First-principles data

GGA-PBEsol predicts that AlInB2As4 (Pmm2) has an elastic Debye temperature θ_D of 399.0 K.
RPA@r2SCAN predicts that TiTaMoAl (F-43m) has a heat of formation of -0.24 eV/atom.
GGA-PBEsol gives CdSiN2 (I-42d) (pressurized to 5 GPa) an ε_s of 10.7.
GLLB-SC gives cubic zinc telluride (under uniaxial strain of -1.6% in the [111] direction) a theoretical VBM–CBM gap of 1.89 eV. Measurements on unstrained ZnTe (F-43m) find a band gap of 2.3 eV (bulk).
GGA-PBEsol gives PrNiB2 (praseodymium nickel boride) (Amm2) (lattice parameters set to PrNiC2 values) a mean nearest-neighbor separation of 1.930 Å and an average distance from the B site to its first coordination shell of 1.584 Å.
GGA-PBEsol gives Al4TiO8 (aluminum titanium oxide) (C2/m) a theoretical VBM–CBM gap of 2.53 eV.
r2SCAN+SOC gives Ti2NSb (R3m) a density of states within about 0.2 eV of the Fermi energy of 0.486 states/eV per atom and a mean Fermi speed of 4.561 10⁵ m/s.
HSE predicts that Zr2Co intermetallic (I4/mmm) has a polycrystalline shear wave velocity of 3.031 km s⁻¹ and an elastic Debye temperature θ_D of 375.3 K. In the lab, Zr2Co (I4/mcm) shows a Debye temperature of 260 K (polycrystal, calorimetric, T^3 term of low-temperature specific heat at 9 T). In the lab, Zr2Co (tetragonal CuAl2-type, I4/mcm) shows a transverse speed of sound of 1.736 km/s (300 K, ultrasonic sound velocity).
r2SCAN+D3(BJ)-ATM predicts that Sr2ZrTiO6 (strontium zirconium titanium oxide) (C2/m) has a lowest zone-center optical phonon frequency (negative if imaginary) of 60.03 cm^-1, an orientationally averaged electronic relative permittivity ε_r,∞ of 4.835 and a long-wavelength refractive index n_∞ averaged over polarisation directions of 2.199.
GGA-PBEsol predicts that Mg2Cd4TeSSe4 (C2/m) (-2.25% biaxial strain in the (001) plane, other dimensions held) has a lowest zone-center optical phonon frequency (negative if imaginary) of 22.06 cm^-1.
vdW-DF2 predicts that AlNaP2Se6 (C2) has a bulk modulus B_0 of 22 GPa.
GGA-PBEsol predicts that Cd4SSe3 (Pm) (-0.8% biaxial strain in the (001) plane) (remark: without LO-TO splitting) has a highest phonon wavenumber at q = 0 (without LO–TO splitting) of 267 cm^-1.
HSE06+D3(BJ) gives W2SeS2Te (P1) a harmonic average of the effective mass of holes over crystal directions of 0.717 m_0, a Hill-averaged shear modulus G_H of 52.39 GPa, a Young's modulus E in the Hill approximation of 126.3 GPa, a highest zone-center phonon frequency of the computed cell of 423.6 cm^-1, a ΔH_mix relative to W2S3Te (Cm) and W2Se3Te (Cm) of 4.770 meV atom⁻¹ and a Poisson's ratio (Hill) of 0.206.
r²SCAN gives PtAg3 intermetallic (Pm-3m) (pressurized to 2 GPa) a cell parameter a of 4.033 Å, a density ρ of 13.13 g cm⁻³, a mean nearest-neighbor separation of 2.852 Å, a distance from platinum to the closest atom in its first coordination shell of 2.852 Å, a longest Pt bond length in the first coordination shell of 2.852 Å and a volumetric change of -1.405 %.
HSE predicts that Ag3NiIn2 (Pm) (remark: doubtful: it relaxed to a cell whose proportions differ from the given one's by over 8%) has an atomic volume of 17.7 Å³/atom.
r2SCAN+D3(BJ)-ATM gives Sr3Ta2O8 (strontium tantalum oxide) (R-3m) an orientationally averaged electronic relative permittivity ε_r,∞ of 3.338, a long-wavelength refractive index n_∞ averaged over polarisation directions of 1.827 and a n_e − n_o of 0.034.
r²SCAN gives HfTi4VN6 (hafnium titanium vanadium nitride) (P4/mmm) a heat of formation of -1.78 eV/atom.
HSE predicts that SnIn4S7 (P-3m1) (on the lattice of SnIn4Se7) has a theoretical minimum direct energy gap of 1.429 eV.
mBJ predicts that LaY3Pd4O10 (Pm) (-1.2% biaxial strain in the (001) plane) has a theoretical minimum direct energy gap of 1.878 eV.
r²SCAN gives BaO2 (barium dioxide) (Fm-3m) an atomic volume of 19.6 Å³/atom. When BaO2 (I4/mmm) is measured, the volume is 16.33 Å³/atom (diffraction).
r²SCAN predicts that HgCd3Sb4As2P2 (Cm) has a heat of formation of 0.14 eV/atom.
DFT-LDA predicts that Al2Ga2P2BiSb (Pmm2) has an atomic volume of 24.2 Å³/atom.
GGA-PBEsol gives LaPt4Pd intermetallic (P-6m2) a density of states within about 0.2 eV of the Fermi energy of 0.713 states/eV per atom, a Hill-averaged shear modulus G_H of 80.58 GPa, a Young's modulus E in the Hill approximation of 212.4 GPa, an elastic constant C11 of 295.0 GPa, an elastic constant C12 of 145.2 GPa and an elastic constant C13 of 132.2 GPa.
MACE-MPA-0 (machine-learned potential) predicts that CaLaPrZn intermetallic (I4/mmm) has a Hill-averaged shear modulus G_H of 14.66 GPa, a Young's modulus E in the Hill approximation of 37.54 GPa, a highest zone-center phonon frequency of the computed cell of 158.3 cm^-1, a Poisson's ratio (Hill) of 0.280, a longitudinal sound velocity v_l (polycrystalline) of 3.152 km s⁻¹ and a polycrystalline shear wave velocity of 1.741 km s⁻¹.
SCAN predicts that CaSrAsBr (R3m) has a theoretical VBM–CBM gap of 1.78 eV.
GGA-PBEsol gives LaInSe2 (lanthanum indium selenide) (R3m) an atomic volume of 30.5 Å³/atom.
MACE-MPA-0 (machine-learned potential) gives Si5GeP8 (R-3m) a polycrystalline shear wave velocity of 3.347 km s⁻¹ and an elastic Debye temperature θ_D of 430.7 K.
HSE gives YMnCoGe2 (yttrium manganese cobalt germanide) (F222) (remark: doubtful: the cell isn't fully relaxed) a theoretical VBM–CBM gap of 0.00 eV.
r²SCAN gives ordered SnS0.8Te0.2 (R-3m) an atomic volume of 25.9 Å³/atom.
r²SCAN predicts that LaPdNiP2 (lanthanum palladium nickel phosphide) (I-4m2) has an intrinsic resistivity at 300 K of 36.2 μΩ·cm.
PET-OMat-S (machine-learned potential) gives ZnPb2SSe2 (P-3m1) a bulk modulus B_0 of 53 GPa.
HISS predicts that Cd2Mg3S2Te3 (R3m) has a theoretical VBM–CBM gap of 1.83 eV.